(C4H4N2)(C2I2F4) (P-1): theory against experiment

Volume. Calculations give 15.2 Å³/atom with HSE06+D3, 14.35 Å³/atom with rVV10, 14.1 Å³/atom with r2SCAN+rVV10, 14.52 Å³/atom with r2SCAN+D3(BJ) and 13.93 Å³/atom with SevenNet-0+D3(BJ) (machine-learned potential). Experiment gives 15.10 Å³/atom (180 K, diffraction).